Simulation summary

Within PET-OMat-S (machine-learned potential), Mg2Cd3S3Se2 in R3m is found to have an incompressibility of 50 GPa. Within PET-OMat-S+D3(BJ) (machine-learned potential), MgCd6Se6Te in R3m is found to have an enthalpy of formation of -0.59 eV/atom. Within PBEsol, InSnRbBr6 in P312 is found to have an atomic volume of 38.3 Å3/atom. Within r2SCAN+rVV10, SnLa2SrO6 in R3 is found to have a m_e* of 0.55 m_e. NaAlSbH in P63mc (on the lattice of NaAlAsH) was studied in PET-OMat-S (machine-learned potential), where its lowest ω_opt(Γ) (< 0 if imaginary) equals 61.70 cm-1. ZnCu2SiSSe3 in Cm was studied in PBE0, where its atomic volume equals 20.6 Å3/atom. Within r²SCAN, GaN in R3m (at 5 GPa) is found to have an atomic volume of 11.1 Å3/atom. As measured, GaN (P63mc) at ambient pressure has a volume of 11.52 Å³/atom (diffraction). SnInPt10 in C2/m was studied in LDA (remark: doubtful: it includes the strain energy of another functional's geometry), where its ΔE_mix vs. C2/m Pt5In and C2/m Pt5Sn equals -3.034 meV atom⁻¹. HfYAs in P4/nmm was studied in PET-MAD-S 1.6 (machine-learned potential) (remark: without LO-TO splitting), where its ω_max(Γ) equals 198 cm-1. Within r²SCAN, LiBSe2 in I-42d is found to have a unit-cell edge length a of 5.682 Å, a c of 8.809 Å, a mass density of 4.103 g/cc, a mean NN distance of 2.194 Å, a minimum first-shell distance around Li of 2.543 Å and a d_max from Li to its first coordination shell of 2.543 Å. Within PBEsol, ZnNiP in P4/nmm (remark: without LO-TO splitting) is found to have an ω_max(Γ) of 395 cm-1. Within PBEsol, GaIn5S8 in I-4 (at 6 GPa) is found to have a N(E) within ~0.4 eV of E_F of 0.204 states/eV per atom. TaNiCo4 in F-43m was studied in PBEsol+DMFT, where its long-time d-shell moment in the paramagnet (maximum over sites) equals 0.484 Bohr magnetons, its largest instantaneous d-shell magnetic moment equals 1.508 Bohr magnetons and its m*/m_band equals 1.839. Mn2V in I4/mmm was studied in HSE06 (remark: without LO-TO splitting), where its ω_max(Γ) equals 387 cm-1. Sn2Sb3As3 in Fmm2 was studied in PBEsol, where its N(E) within ~0.4 eV of E_F equals 0.430 states/eV per atom and its ω_max(Γ) of the simulation cell equals 154.4 cm-1. Within HSE06, V10ZrHf in C2/m is found to have a N(E) within ~0.4 eV of E_F of 1.202 states/eV per atom. Within PBEsol, Al2CuPd in P4/mmm is found to have an enthalpy of formation of -0.57 eV/atom. RbNaMgSe2 in I-4m2 (on the lattice of RbNaCdSe2) was studied in r²SCAN, where its mean NN distance equals 2.927 Å and its ⟨d⟩ from the Mg site to its 4 NNs equals 2.702 Å. Within PBEsol, AlPd2Y in P63/mmc (at 9 GPa) is found to have a N(E) within ~0.2 eV of E_F of 0.532 states/eV per atom. CuAuBa2P2 in P-6m2 was studied in r2SCAN+rVV10, where its atomic volume equals 24.3 Å3/atom. Within r²SCAN, Pd5Ge in C2/m (on the lattice of Ni5Ge) is found to have a lowest ω_opt(Γ) (< 0 if imaginary) of 157.7 cm-1. V3Ti2CN4 in P-6m2 was studied in PET-OMat-S (machine-learned potential), where its Hill-averaged shear modulus G_H equals 186.4 GPa, its isotropic Young's modulus in the Voigt–Reuss–Hill (VRH) scheme equals 463.9 GPa, its elastic modulus C11 equals 582.0 GPa, its elastic modulus C12 equals 152.8 GPa, its elastic modulus C13 equals 123.9 GPa and its elastic modulus C33 equals 767.8 GPa. TiTe2 in P63mc (+1.5% biaxial strain in the (0001) plane) was studied in r2SCAN+D3(BJ), where its N(E) within ~0.2 eV of E_F equals 0.443 states/eV per atom, its strain-induced change in total energy equals 3.034 meV atom⁻¹ and its mean in-plane stress (negative in compression) equals 1.151 GPa. Cu2Y2Mg2As3P in Cm was studied in r²SCAN, where its enthalpy of formation equals -1.00 eV/atom.